First-principles data

LaCuAuGe2 (I-4m2), (100) surface, 4.3 Å film by r2SCAN -> surface formation energy 1.17 J m⁻²
tetragonal CoPt2 (001) surface (I4_1/amd), 11.4 Å film by PBEsol -> computed bandgap energy 0.00 eV
tetragonal Sm2BiO2 (101) surface (I4/mmm), 3.8 Å film by PBEsol -> surface formation energy 0.80 J m⁻²
ScZnIn (P63mc), (11-20) surface, 8.9 Å film by PBEsol -> mean density of states in a window of roughly ±0.2 eV centred on EF 0.790 states/eV per atom
orthorhombic ordered W0.2Mo0.8Ge2 (001) surface (Fmmm), 11.7 Å film by PBEsol -> surface formation energy 1.94 J m⁻²
YbIn3 (Pm-3m), (111) surface, 5.3 Å film by HISS (remark: doubtful: it includes the strain energy of another functional's geometry) -> surface formation energy 0.63 J m⁻²
monoclinic Tl2ReCl2Br4 (001) surface (C2/m), 5.9 Å film by optB88-vdW (remark: not the ground state) -> net magnetic moment μ 0.33 μB per atom
KTlS (P21/m), (100) surface, 16.7 Å film by HSE06 -> computed bandgap energy 2.14 eV
Cu3BiSe4 (Pmn21), Zn substituting for Cu (site 1 of 2), 1 in 12 by PBEsol -> substitutional energy -0.83 eV
SrB2C2, (100) film, about 8 Å thick ({110} on the underlying tetragonal axes) by MGGAC -> electron affinity χ 3.30 eV
Ga6P2AsSb3 (P1), neutral Ga interstitial, 24-atom cell, from the pure elements by r2SCAN-L (remark: doubtful: it includes the strain energy of another functional's geometry) -> E_form 1.98 eV
rhombohedral PbSnPo2 (11-20) surface (R-3m), 9.2 Å film by PBEsol -> electron affinity χ 4.09 eV
monoclinic SrCa5O6 (C2/m) by GW (G₀W₀@r2SCAN) -> computed bandgap energy 5.79 eV
tetragonal YZr2Pd9 (P4/mmm), neutral Pd vacancy defect (VPd) (site 2 of 4), 24-atom cell by HISS -> mean density of states in a window of roughly ±0.4 eV centred on EF 0.108 states/eV per atom
In6N5As (Cm), neutral As-on-N antisite (site 2 of 3), 36-atom cell, from the pure elements by r2SCAN -> E_form 0.95 eV
Ti5In2Sn (I4/mmm), neutral Sn vacancy, 40-atom cell by HSE06 -> mean density of states in a window of roughly ±0.4 eV centred on EF 0.725 states/eV per atom
orthorhombic HfPdSi (Pnma), Zr dopant on a Hf site (ZrHf), 1 in 16 by PBEsol -> substitutional energy -0.19 eV
tetragonal Ti4TaAl5 (P4/mmm) by AM05 (remark: doubtful: it includes the strain energy of another functional's geometry) -> ΔEf -0.37 eV/atom
Ge2Si (P21), (001) surface, 11.7 Å film, hydrogen-capped by r2SCAN -> computed Eg (direct) 1.531 eV
orthorhombic YCoAl2 (001) surface (Cmcm), 3.5 Å film by PBEsol -> work function φ 3.69 eV
cubic uranium dodecaboride (001) surface (Fm-3m), 3.7 Å film by HISS -> mean density of states in a window of roughly ±0.2 eV centred on EF 0.149 states/eV per atom
hexagonal Ag6InSb (P-6m2), Mg dopant on an Ag site (MgAg) (site 1 of 2), 1 in 18 by PBEsol (remark: doubtful) -> substitutional energy -0.47 eV
monoclinic PtCu2Al (010) surface (C2/m), 6.9 Å film by PET-OMat-S (machine-learned potential) -> surface formation energy 1.78 J m⁻²
A15 Ta3Au, Re dopant on a Ta site (ReTa), 1 in 24 by r2SCAN-L (remark: doubtful: it includes the strain energy of another functional's geometry) -> substitutional energy 0.04 eV
tetragonal Pt4Cu (I4/m) by PBEsol -> average volume per atom 14.4 Å^3/atom
orthorhombic digallium pentatelluride (Cmc2_1) by rev-vdW-DF2 -> computed bandgap energy 0.73 eV; vs measured: Ga2Te5 (I4/m): smallest direct gap = 1.36 eV (film, optical absorption corrected for scattering)
monoclinic GaAlS2Se (010) surface (Cm), 5.6 Å film by PET-OMat-S+D3(BJ) (machine-learned potential) (remark: doubtful: the cells may differ in a second way, such as a distortion that only some of them made, so their differences needn't come from the stated change) -> surface formation energy 0.66 J m⁻²
Ti2VPd8 (C2/m) by SevenNet-0 (machine-learned potential) (remark: doubtful: it relaxed to a cell whose proportions differ from the given one's by over 8%) -> average volume per atom 15.2 Å^3/atom
trigonal Ti6O (P-31c), Se dopant on an O site (SeO), 1 in 6 by SOGGA -> mean density of states in a window of roughly ±0.4 eV centred on EF 0.886 states/eV per atom
tetragonal Nb5Se4 (001) surface (I4/m), 6.8 Å film by MS0 -> mean density of states in a window of roughly ±0.2 eV centred on EF 0.512 states/eV per atom
monoclinic ordered MoS0.5Se0.5Te (Pm), neutral interstitial Cu atom (Cu_i), 36-atom cell, from the pure elements by PET-MAD-S 1.6 (machine-learned potential) (remark: doubtful: it includes the strain energy of another functional's geometry) -> E_form 0.93 eV
rhombohedral Fe6Ga (0001) surface (R-3m), 17.1 Å film by r2SCAN -> mean density of states in a window of roughly ±0.2 eV centred on EF 0.509 states/eV per atom, maximum atom-resolved spin moment 3.216 μ_B